Computed values

r²SCAN gives CuIr7 (Fm-3m) a volume of 14.0 Å³/atom. PET-MAD-S 1.6 (machine-learned potential) gives InAlO₃ (R3c, No. 161) ((0001)-plane biaxial strain: -1.5%) a volume of 10.0 Å³/atom. r²SCAN predicts that Cd₂Sn₂PSb₃ (C2, No. 5) ((001)-plane biaxial strain: +1.2%) has a volume of 32.7 Å³/atom. r²SCAN gives Ti2FePtCo2Al2 (P-4m2) (remark: doubtful) a volume of 13.0 Å³/atom. Experiment gives unstrained NaCuSe (P4/nmm) a volume of 19.11 Å³/atom (diffraction). AM05 gives NaCuSe (Cmme) (-2% biaxial strain in the (001) plane) a volume of 25.1 Å³/atom. r²SCAN gives Zr₁₂AlGaO₂ (R3̄, No. 148) a volume of 19.7 Å³/atom. PET-MAD-S 1.6 (machine-learned potential) gives Sr₂Zn₃Ga₄Pb (P4̄m2, No. 115) (-0.8% strain applied along the [110] axis) a volume of 21.8 Å³/atom. PBEsol predicts that ZrNb2Mn (P4/mmm) has a volume of 16.8 Å³/atom. PET-OMAD-S (machine-learned potential) gives Zr₂MoC₂ (P6̄m2, No. 187) a volume of 14.2 Å³/atom. MS-B86bl gives Zr₃Rh (Pm3̄n, No. 223) a volume of 19.9 Å³/atom. HSE06 predicts that Sr2HfTiO6 (P4/mmm) has a volume of 12.9 Å³/atom. PET-OMat-S (machine-learned potential) gives In₆Al₂N₃As₅ (R3m, No. 160) a volume of 22.5 Å³/atom. PBEsol gives Ag₂CdGeSSe₃ (Aem2, No. 39) a volume of 24.8 Å³/atom. r²SCAN predicts that In₄NP₂As (P4̄m2, No. 115) (Pmm2 chemical order, 57% hetero-pairs) has a volume of 23.4 Å³/atom. PBEsol gives Ti₈MoWNi₆ (I4/mmm, No. 139) a volume of 13.7 Å³/atom. MS-PBEl predicts that Nb₃Pd₄Si₄ (Immm, No. 71) has a volume of 15.1 Å³/atom. When unstrained AgF2 (Pbca) is measured, the volume is 13.59 Å³/atom (diffraction). r2SCAN+D3(BJ) predicts that AgF₂ (Cmce, No. 64) ((010)-plane biaxial strain: +0.5%) has a volume of 13.9 Å³/atom. rigid-ion Morse (force field) gives ZnTiO3 (R32) a volume of 10.3 Å³/atom. Experimentally, SrPbO3 (Pnma) has a volume of 14.54 Å³/atom (diffraction). MACE-MPA-0 (machine-learned potential) gives SrPbO₃ (Pm3̄m, No. 221) a volume of 15.8 Å³/atom. Experiment gives unstrained Mn3B4 (Immm) a volume of 8.24 Å³/atom (diffraction). PBEsol gives Mn₃B₄ (Immm, No. 71) ((010)-plane biaxial strain: +1%) a volume of 7.8 Å³/atom. When YPO4 (I41/amd) is measured, the volume is 11.90 Å³/atom (diffraction). HSE06 predicts that YPO₄ (P6₂22, No. 180) has a volume of 20.3 Å³/atom. HSE06 predicts that Ti2NiLi5 (I4/mmm) has a volume of 15.3 Å³/atom. PET-OMat-S (machine-learned potential) predicts that NiRhF₆ (P312, No. 149) has a volume of 12.0 Å³/atom. In experiments on C6H4N2O4 (P21/c), the volume is 10.37 Å³/atom (90 K, diffraction). rVV10 predicts that C₆H₄N₂O₄ (P2₁/c, No. 14) has a volume of 10.1 Å³/atom. When C2H6O6 (P21/c) is measured, the volume is 8.77 Å³/atom (diffraction). r2SCAN+D3(BJ) predicts that C₂H₆O₆ (P2₁/c, No. 14) has a volume of 8.0 Å³/atom. When unstrained In7Te10 (R32) is measured, the volume is 35.52 Å³/atom (diffraction). r²SCAN gives In₇Te₁₀ (R32, No. 155) ((0001)-plane biaxial strain: -0.75%) a volume of 37.6 Å³/atom. r²SCAN predicts that SnIn₂Se₂Te₂ (I4̄m2, No. 119) has a volume of 29.2 Å³/atom. r²SCAN gives BaLaFeSnO6 (Pc) (spins ferromagnetic) a volume of 13.2 Å³/atom. r²SCAN predicts that B₈N₂AsP₃Sb₂ (C2, No. 5) has a volume of 11.4 Å³/atom. MACE-MPA-0 (machine-learned potential) predicts that WSi (P213) has a volume of 14.7 Å³/atom. PBEsol gives LaPt₂Zn₃ (P6/mmm, No. 191) a volume of 17.7 Å³/atom. In the lab, CaAs (P-62m) shows a volume of 26.39 Å³/atom (diffraction). PBEsol predicts that CaAs (P6̄2m, No. 189) has a volume of 25.6 Å³/atom.